Computed values

* SrSnWO6 [P312]: PBEsol frequency of the lowest Γ-point optical mode (negative values denote imaginary frequencies) 71.99 1/cm, average high-frequency dielectric constant 4.226, isotropically averaged refractive index n(λ → ∞) 2.056, birefringence Δn (n_e − n_o) -0.341
* wolframite-type InVO4 [P2/c], at 3 GPa: PBEsol (remark: without LO-TO splitting) maximum zone-center phonon frequency (no LO-TO splitting) 820 1/cm; vs observed: InVO4 (Cmcm) at ambient pressure: highest zone-centre phonon 918 cm⁻¹ (Raman)
* Al4GaN5 [Immm], -3.6% biaxial strain in the (001) plane: revPBE0+SOC calculated lowest direct bandgap 5.264 eV
* MgCu2Zn4 [I4/mmm]: PET-OMAD-S (machine-learned potential) frequency of the lowest Γ-point optical mode (negative values denote imaginary frequencies) 78.80 1/cm
* copper(II) metavanadate [P-1], [001] axis strained uniaxially by +1%: r2SCAN+rVV10 maximum local spin moment 0.678 μB; vs observed: unstrained CuV2O6 (triclinic, P-1): ordered moment 0.72 μB (for Cu, 0 K, powder neutron diffraction with NMR extrapolation)
* Mg3Nb2O8 [C2/m], [001] axis strained uniaxially by -1.5%: HISS calculated bandgap energy 7.0 eV
* CaZnBr2 [R-3m], with the lattice vectors of CaHgBr2: PBEsol (remark: without LO-TO splitting) maximum zone-center phonon frequency (no LO-TO splitting) 242 1/cm
* MgScInZn [Pmmm]: PBEsol volume 20 Å³ per atom
* dirubidium chromium tetrachloride [I4/mmm]: PET-OMat-S (machine-learned potential) volume 30 Å³ per atom; vs observed: volume 29.78 Å³/atom (diffraction)
* Ti4W [I4/m]: PET-OMat-S (machine-learned potential) enthalpy of formation 0.0 eV/atom
* TiCr2SiC4 [P3m1]: HSE06 stiffness matrix element C33 308.5 GPa, stiffness matrix element C44 69.52 GPa, Poisson's ratio (Hill) 0.338, speed of sound (longitudinal, polycrystalline) 8.524 km s⁻¹, transverse acoustic velocity v_T in polycrystalline form 4.215 km s⁻¹, Debye temperature Θ_D from the average sound velocity 639.5 K
* LaYPt2 [Amm2], -0.8% biaxial strain in the (001) plane: HISS average DOS within approximately ±0.2 eV of the Fermi level 0.538 states/eV per atom, Fermi-surface average of v_F 5.515 10⁵ m/s, energy relative to the unstrained structure 1.354 meV atom⁻¹, mean in-plane stress (negative in compression) -1.069 GPa
* NiSbAs [P21/c]: PBEsol volume 18 Å³ per atom
* SrOs2O6 [P-31m]: PBEsol arithmetic mean of the Voigt and Reuss shear moduli 35.83 GPa, VRH-averaged elastic modulus E 95.99 GPa, stiffness matrix element C11 209.7 GPa, stiffness matrix element C12 139.1 GPa, stiffness matrix element C13 63.04 GPa, stiffness matrix element C33 88.43 GPa
* GaAlNSb [P-4m2]: PET-OMat-S (machine-learned potential) enthalpy of formation -0.1 eV/atom
* SrMg2Si2 [I4/mmm]: PBEsol (remark: doubtful: two programs disagree under PBEsol) ⟨ρλ⟩ (orientational average) 27.88 10⁻¹⁶ Ω m², c-axis resistivity–mean free path product 24.64 10⁻¹⁶ Ω m²
* Li2CdSiSe2Te2 [C2]: SevenNet-0 (machine-learned potential) enthalpy of formation -0.7 eV/atom
* CdPbSSe [P-6m2]: rVV10 volume 26 Å³ per atom
* Mg2Pd3Ga [P-3m1]: HSE06 enthalpy of formation -0.9 eV/atom
* cubic niobium-three-tin: WC average DOS within approximately ±0.2 eV of the Fermi level 1.528 states/eV per atom
* MgPSe3 [R-3]: r2SCAN+rVV10 volume 24 Å³ per atom; vs observed: volume 23.91 Å³/atom (diffraction)
* TiWS2Te2 [P-6m2]: optPBE-vdW frequency of the lowest Γ-point optical mode (negative values denote imaginary frequencies) 25.28 1/cm
* HfNi5 [Cmmm]: PBEsol+DMFT maximum long-time d-shell magnetic moment in the paramagnetic phase 0.150 μB, highest instantaneous on-site magnetic moment of the d electrons 1.020 μB, ratio of the quasiparticle effective mass to the band mass 1.603
* In5NAs4 [Imm2]: HSE06 volume 25 Å³ per atom
* Ba3SeTe2 [Immm]: PET-MAD-S 1.6 (machine-learned potential) bulk modulus B 33 GPa
* SrMgPdGe2 [I-4m2]: PBEsol room-temperature resistivity 16 μΩ cm
* Sc2SnSe2S2 [Cm]: PBEsol volume 24 Å³ per atom
* Ti3Ru3GeSi2 [P-62m]: OFR2 volume 14 Å³ per atom
* NaH3N3C3O3Cl [R3m], -2.25% biaxial strain in the (0001) plane, other dimensions held: PBEsol energy relative to the unstrained structure 3.081 meV atom⁻¹, mean in-plane stress (negative in compression) -1.671 GPa
* K3SbTe3 [R3m]: MACE-MPA-0 (machine-learned potential) arithmetic mean of the Voigt and Reuss shear moduli 3.92 GPa, VRH-averaged elastic modulus E 10.45 GPa, stiffness matrix element C11 13.47 GPa, stiffness matrix element C12 4.63 GPa, stiffness matrix element C13 10.19 GPa, stiffness matrix element C33 31.61 GPa
* Ga4C3 [R-3m]: r²SCAN (remark: without LO-TO splitting) maximum zone-center phonon frequency (no LO-TO splitting) 684 1/cm
* MgHgO2 [R-3m]: r²SCAN (remark: doubtful) electron effective mass 0.48 mₑ